Relaxed structures from a DFT study of Ni on Mo's site in MoSe2 (P63/mmc)

They can include metastable forms and reference structures, such as a clean host or a free molecule. Learned potentials proposed many of the starting structures, and made any amorphous part.

A periodic cell (Mo17NiSe36, charge -2, net moment 2 μB), relaxed in HSE06 with forces of up to 0.14 eV/Å left:
54
Lattice="9.916 0 0 4.958 8.5875 0 0 0 13.0926" pbc="T T T"
Se 9.896 3.985 1.491
Se 4.967 0.946 1.597
Se 3.292 3.797 1.624
Se 6.594 3.808 1.615
Se 11.585 6.749 1.591
Se 8.253 6.754 1.574
Se 1.664 0.977 1.705
Se 4.962 6.728 1.661
Se 8.334 1.045 1.774
Mo 11.542 4.844 3.182
Mo 8.231 4.867 3.185
Mo 3.366 1.863 3.27
Mo 6.532 1.897 3.277
Mo 4.946 4.784 3.251
Mo 6.671 7.6 3.307
Mo 9.915 7.638 3.25
Mo 13.183 7.622 3.294
Ni 9.986 1.548 3.538
Se 9.895 3.718 4.71
Se 3.254 3.82 4.845
Se 4.964 0.929 4.936
Se 6.631 3.837 4.855
Se 8.31 6.644 4.918
Se 4.956 6.678 4.906
Se 11.541 6.651 4.899
Se 1.79 0.869 4.999
Se 8.17 0.917 4.985
Se 3.307 1.918 8.178
Se 6.609 1.917 8.177
Se 9.916 1.92 8.175
Se 4.956 4.778 8.18
Se 8.264 4.776 8.178
Se 11.565 4.776 8.177
Se 6.61 7.637 8.178
Se 9.915 7.641 8.181
Se 13.22 7.641 8.175
Mo 1.656 0.964 9.813
Mo 4.961 0.967 9.818
Mo 8.267 0.965 9.813
Mo 3.305 3.827 9.818
Mo 6.614 3.827 9.818
Mo 9.918 3.83 9.822
Mo 4.959 6.691 9.818
Mo 8.264 6.687 9.819
Mo 11.574 6.688 9.818
Se 3.302 1.913 11.458
Se 6.615 1.913 11.458
Se 9.916 1.914 11.455
Se 4.956 4.779 11.457
Se 8.262 4.777 11.461
Se 11.568 4.778 11.462
Se 6.608 7.644 11.456
Se 9.917 7.639 11.455
Se 13.221 7.645 11.457

A periodic cell (Mo17NiSe36, charge -3, net moment 3 μB), relaxed in HSE06 with forces of up to 0.15 eV/Å left:
54
Lattice="9.916 0 0 4.958 8.5875 0 0 0 13.0926" pbc="T T T"
Se 9.912 4.006 1.478
Se 4.953 0.938 1.556
Se 3.309 3.798 1.624
Se 6.639 3.792 1.64
Se 8.238 6.797 1.587
Se 11.598 6.774 1.59
Se 1.61 1.026 1.745
Se 8.288 1.022 1.749
Se 4.964 6.701 1.658
Mo 8.297 4.902 3.172
Mo 11.572 4.865 3.177
Mo 6.494 1.833 3.284
Mo 3.416 1.86 3.279
Mo 4.962 4.767 3.254
Mo 6.628 7.607 3.306
Mo 13.203 7.601 3.308
Mo 9.911 7.667 3.254
Ni 9.882 1.474 3.524
Se 9.914 3.701 4.668
Se 3.265 3.827 4.845
Se 6.683 3.823 4.828
Se 4.967 6.647 4.92
Se 8.296 6.671 4.91
Se 11.541 6.654 4.906
Se 1.75 0.909 4.982
Se 4.947 0.918 4.987
Se 8.14 0.895 5.002
Se 3.307 1.918 8.175
Se 6.612 1.916 8.175
Se 9.918 1.923 8.175
Se 4.96 4.778 8.177
Se 8.268 4.778 8.176
Se 11.566 4.777 8.175
Se 6.611 7.641 8.172
Se 9.916 7.643 8.18
Se 13.221 7.643 8.17
Mo 1.659 0.963 9.813
Mo 4.962 0.968 9.819
Mo 8.268 0.965 9.813
Mo 3.307 3.828 9.818
Mo 6.617 3.827 9.817
Mo 9.92 3.835 9.824
Mo 4.961 6.693 9.817
Mo 8.264 6.69 9.819
Mo 11.576 6.688 9.817
Se 3.302 1.914 11.462
Se 6.618 1.913 11.462
Se 9.918 1.917 11.459
Se 4.961 4.78 11.459
Se 8.263 4.78 11.465
Se 11.57 4.78 11.466
Se 6.608 7.646 11.46
Se 9.919 7.639 11.457
Se 13.224 7.646 11.459

A periodic cell (Mo17NiSe36, charge +1, atomic moments summing to 2.5 μB), relaxed in r2SCAN+rVV10 with forces of up to 0.18 eV/Å left:
54
Lattice="9.916 0 0 4.958 8.5875 0 0 0 13.0926" pbc="T T T"
Se 1.724 0.953 1.61
Se 4.994 0.954 1.563
Se 8.285 0.995 1.624
Se 3.326 3.858 1.604
Se 6.633 3.867 1.601
Se 4.997 6.736 1.593
Se 8.33 6.696 1.555
Se 11.581 6.696 1.577
Se 9.923 3.727 1.766
Ni 9.96 1.5 3.188
Mo 3.394 1.931 3.245
Mo 6.574 1.947 3.247
Mo 6.709 7.641 3.243
Mo 13.208 7.654 3.244
Mo 4.977 4.819 3.253
Mo 8.24 4.872 3.281
Mo 11.618 4.851 3.28
Mo 9.948 7.644 3.259
Se 1.686 0.99 4.849
Se 8.322 1.033 4.831
Se 4.992 0.961 4.939
Se 3.344 3.848 4.912
Se 6.618 3.859 4.92
Se 9.923 3.851 4.889
Se 4.998 6.747 4.899
Se 11.597 6.729 4.946
Se 8.312 6.734 4.967
Se 3.304 1.91 8.146
Se 6.611 1.911 8.146
Se 9.915 1.908 8.147
Se 4.956 4.774 8.147
Se 8.264 4.771 8.145
Se 11.567 4.771 8.144
Se 6.61 7.636 8.146
Se 9.917 7.635 8.148
Se 13.22 7.637 8.145
Mo 1.657 0.961 9.803
Mo 4.963 0.962 9.802
Mo 8.269 0.961 9.803
Mo 3.309 3.824 9.802
Mo 6.616 3.824 9.802
Mo 9.921 3.822 9.801
Mo 4.962 6.688 9.803
Mo 8.268 6.684 9.802
Mo 11.575 6.684 9.802
Se 3.305 1.911 11.459
Se 6.61 1.911 11.459
Se 9.916 1.91 11.459
Se 4.957 4.773 11.457
Se 8.264 4.77 11.459
Se 11.566 4.77 11.46
Se 6.611 7.634 11.459
Se 9.917 7.634 11.456
Se 13.22 7.635 11.46

A periodic cell (Mo17NiSe36, charge -1, net moment 1 μB), relaxed in HSE06 with forces of up to 0.17 eV/Å left:
54
Lattice="9.916 0 0 4.958 8.5875 0 0 0 13.0926" pbc="T T T"
Se 1.695 0.91 1.601
Se 5.04 0.953 1.648
Se 3.308 3.816 1.625
Se 9.916 3.948 1.567
Se 8.277 6.714 1.576
Se 11.601 6.769 1.638
Se 6.622 3.764 1.682
Se 4.919 6.668 1.666
Se 8.487 1.056 1.942
Ni 10.403 2.238 3.046
Mo 3.329 1.858 3.23
Mo 11.539 4.835 3.224
Mo 8.221 4.868 3.248
Mo 4.948 4.75 3.287
Mo 6.618 7.528 3.257
Mo 9.902 7.643 3.28
Mo 6.578 1.887 3.379
Mo 13.203 7.569 3.37
Se 1.487 0.988 4.717
Se 9.884 3.743 4.745
Se 4.895 0.935 4.946
Se 3.252 3.788 4.861
Se 6.625 3.827 4.928
Se 4.974 6.64 4.944
Se 11.517 6.644 4.947
Se 8.265 6.696 4.944
Se 8.112 0.843 5.108
Se 3.294 1.904 8.183
Se 6.604 1.905 8.177
Se 9.91 1.907 8.184
Se 4.949 4.764 8.186
Se 8.259 4.765 8.185
Se 11.56 4.765 8.184
Se 6.602 7.634 8.185
Se 9.909 7.631 8.183
Se 13.216 7.63 8.178
Mo 1.651 0.957 9.825
Mo 4.959 0.958 9.818
Mo 8.263 0.954 9.815
Mo 3.304 3.815 9.821
Mo 6.611 3.815 9.821
Mo 9.917 3.817 9.825
Mo 4.956 6.68 9.821
Mo 8.263 6.681 9.82
Mo 11.572 6.681 9.818
Se 3.3 1.903 11.46
Se 6.607 1.901 11.458
Se 9.904 1.903 11.461
Se 4.951 4.766 11.458
Se 8.253 4.768 11.456
Se 11.564 4.771 11.458
Se 6.601 7.629 11.457
Se 9.912 7.632 11.454
Se 13.215 7.633 11.458

A periodic cell (Mo17NiSe36), relaxed in DD-RSH-CAM:
54
Lattice="9.916 0 0 4.958 8.5875 0 0 0 13.0926" pbc="T T T"
Se 1.773 0.858 1.578
Se 5.003 0.945 1.619
Se 9.888 3.987 1.569
Se 8.301 6.71 1.585
Se 11.579 6.729 1.622
Se 3.29 3.81 1.654
Se 6.623 3.805 1.66
Se 4.954 6.677 1.656
Se 8.365 0.998 1.829
Ni 10.229 2.109 3.101
Mo 3.358 1.862 3.264
Mo 6.544 1.903 3.329
Mo 4.954 4.76 3.285
Mo 11.555 4.844 3.262
Mo 8.229 4.877 3.269
Mo 6.679 7.545 3.268
Mo 9.922 7.643 3.283
Mo 13.193 7.567 3.321
Se 1.666 0.89 4.874
Se 8.226 0.916 4.931
Se 3.269 3.799 4.886
Se 6.626 3.836 4.925
Se 9.865 3.881 4.881
Se 4.979 6.665 4.923
Se 4.932 0.934 4.967
Se 8.288 6.7 4.962
Se 11.54 6.674 4.958
Se 3.311 1.912 8.179
Se 6.621 1.911 8.176
Se 9.926 1.915 8.18
Se 4.963 4.773 8.177
Se 8.271 4.774 8.179
Se 11.575 4.774 8.178
Se 6.616 7.638 8.18
Se 9.924 7.639 8.181
Se 13.229 7.64 8.176
Mo 1.664 0.962 9.818
Mo 4.97 0.964 9.814
Mo 8.277 0.963 9.814
Mo 3.316 3.823 9.815
Mo 6.621 3.823 9.813
Mo 9.927 3.825 9.818
Mo 4.968 6.686 9.814
Mo 8.273 6.687 9.814
Mo 11.582 6.687 9.814
Se 8.266 4.775 11.45
Se 9.926 7.638 11.448
Se 3.314 1.913 11.453
Se 6.621 1.911 11.452
Se 9.923 1.913 11.455
Se 4.964 4.773 11.451
Se 11.578 4.776 11.452
Se 6.616 7.634 11.45
Se 13.229 7.639 11.452

A periodic cell (Mo17NiSe36, charge -1, net moment 1 μB), relaxed in DD-RSH-CAM with forces of up to 0.16 eV/Å left:
54
Lattice="9.916 0 0 4.958 8.5875 0 0 0 13.0926" pbc="T T T"
Se 9.908 3.976 1.496
Se 4.961 0.946 1.603
Se 3.308 3.803 1.625
Se 6.6 3.807 1.611
Se 8.257 6.745 1.589
Se 11.578 6.735 1.582
Se 1.652 0.984 1.712
Se 8.264 0.987 1.701
Se 4.963 6.726 1.662
Mo 8.262 4.827 3.178
Mo 11.564 4.836 3.194
Mo 9.927 7.636 3.249
Mo 3.374 1.877 3.283
Mo 6.541 1.892 3.277
Mo 4.959 4.782 3.256
Mo 6.673 7.611 3.304
Mo 13.159 7.604 3.293
Ni 9.933 1.569 3.535
Se 9.91 3.766 4.757
Se 4.971 0.926 4.934
Se 3.275 3.828 4.862
Se 6.643 3.832 4.862
Se 8.313 6.631 4.899
Se 11.533 6.644 4.909
Se 4.957 6.684 4.906
Se 1.817 0.86 5.024
Se 8.115 0.866 5.017
Se 3.31 1.913 8.183
Se 6.609 1.912 8.182
Se 9.916 1.912 8.177
Se 4.958 4.772 8.182
Se 8.264 4.77 8.181
Se 11.568 4.771 8.181
Se 6.611 7.63 8.181
Se 9.916 7.634 8.184
Se 13.222 7.632 8.18
Mo 1.657 0.959 9.814
Mo 4.963 0.96 9.821
Mo 8.268 0.959 9.815
Mo 3.309 3.822 9.82
Mo 6.615 3.822 9.821
Mo 9.92 3.823 9.821
Mo 4.962 6.684 9.821
Mo 8.265 6.682 9.821
Mo 11.575 6.682 9.82
Se 3.302 1.907 11.458
Se 6.615 1.907 11.459
Se 9.917 1.908 11.455
Se 4.958 4.773 11.46
Se 8.264 4.771 11.461
Se 11.569 4.771 11.46
Se 6.609 7.638 11.457
Se 9.917 7.633 11.456
Se 13.222 7.638 11.458

A periodic cell (Mo17NiSe36, charge -2), relaxed in DD-RSH-CAM with forces of up to 0.25 eV/Å left:
54
Lattice="9.916 0 0 4.958 8.5875 0 0 0 13.0926" pbc="T T T"
Se 9.917 4.002 1.5
Se 4.965 0.948 1.593
Se 3.285 3.791 1.635
Se 6.611 3.802 1.623
Se 8.245 6.76 1.578
Se 11.586 6.764 1.573
Se 1.661 0.978 1.693
Se 8.286 1.014 1.729
Se 4.958 6.705 1.652
Mo 8.262 4.879 3.185
Mo 11.542 4.888 3.189
Mo 9.918 7.646 3.249
Mo 3.38 1.848 3.27
Mo 6.542 1.878 3.274
Mo 4.952 4.775 3.251
Mo 6.638 7.577 3.304
Mo 13.19 7.594 3.295
Ni 9.949 1.558 3.519
Se 3.249 3.814 4.837
Se 6.648 3.825 4.844
Se 9.916 3.802 4.752
Se 4.968 0.93 4.935
Se 4.953 6.659 4.913
Se 8.3 6.655 4.914
Se 11.542 6.673 4.916
Se 1.811 0.86 5.023
Se 8.137 0.895 5.014
Se 3.308 1.919 8.177
Se 6.609 1.917 8.177
Se 9.917 1.919 8.173
Se 4.957 4.776 8.178
Se 8.264 4.776 8.176
Se 11.565 4.777 8.174
Se 6.609 7.636 8.177
Se 9.914 7.641 8.18
Se 13.222 7.64 8.175
Mo 1.657 0.964 9.812
Mo 4.961 0.967 9.818
Mo 8.268 0.965 9.812
Mo 3.306 3.828 9.817
Mo 6.614 3.826 9.818
Mo 9.919 3.83 9.82
Mo 4.961 6.688 9.818
Mo 8.264 6.687 9.819
Mo 11.574 6.688 9.816
Se 3.302 1.914 11.458
Se 6.615 1.912 11.458
Se 9.917 1.914 11.455
Se 4.957 4.777 11.459
Se 8.263 4.777 11.461
Se 11.568 4.779 11.461
Se 6.608 7.644 11.456
Se 9.918 7.639 11.455
Se 13.222 7.644 11.456

A periodic cell (Mo17NiSe36, charge -3, net moment 1 μB), relaxed in DD-RSH-CAM with forces of up to 0.13 eV/Å left:
54
Lattice="9.916 0 0 4.958 8.5875 0 0 0 13.0926" pbc="T T T"
Se 9.908 3.992 1.503
Se 4.959 0.937 1.556
Se 3.299 3.795 1.63
Se 6.628 3.797 1.631
Se 8.242 6.779 1.579
Se 11.593 6.766 1.576
Se 1.649 0.993 1.701
Se 8.261 1.006 1.714
Se 4.962 6.698 1.656
Mo 8.283 4.898 3.178
Mo 11.566 4.88 3.186
Mo 9.912 7.661 3.249
Mo 3.416 1.845 3.273
Mo 6.498 1.847 3.274
Mo 4.961 4.766 3.252
Mo 6.64 7.591 3.298
Mo 13.191 7.591 3.298
Ni 9.917 1.56 3.514
Se 9.911 3.795 4.737
Se 3.26 3.821 4.84
Se 6.672 3.822 4.833
Se 4.962 6.652 4.911
Se 8.295 6.67 4.91
Se 11.544 6.666 4.911
Se 1.792 0.886 5.012
Se 4.958 0.918 4.971
Se 8.115 0.889 5.016
Se 3.308 1.918 8.176
Se 6.611 1.917 8.177
Se 9.917 1.921 8.173
Se 4.959 4.776 8.175
Se 8.266 4.776 8.177
Se 11.565 4.776 8.174
Se 6.609 7.637 8.173
Se 9.915 7.641 8.18
Se 13.223 7.641 8.172
Mo 1.658 0.963 9.813
Mo 4.961 0.966 9.82
Mo 8.269 0.965 9.814
Mo 3.308 3.828 9.819
Mo 6.614 3.827 9.82
Mo 9.919 3.832 9.823
Mo 4.961 6.687 9.818
Mo 8.263 6.688 9.82
Mo 11.575 6.687 9.817
Se 3.302 1.914 11.463
Se 6.617 1.912 11.463
Se 9.918 1.915 11.46
Se 4.96 4.777 11.465
Se 8.263 4.778 11.467
Se 11.568 4.779 11.466
Se 6.607 7.644 11.46
Se 9.919 7.637 11.459
Se 13.224 7.644 11.458
